DFT results

| formula | symmetry | case | lab value | theory | theoretical band-gap energy [eV] |
|---|---|---|---|---|---|
| HfTi3Si2Ge2 | Pm | under uniaxial strain of +2% in the [100] direction | - | LDA | 0.00 |
| InTe (indium(II) telluride) | P63/mmc | (0001)-plane biaxial strain: -2.4% | InTe (P63/mmc): band gap 2.1 eV (film, 1 layer, scanning tunnelling spectroscopy) | HSE06 | 0.84 |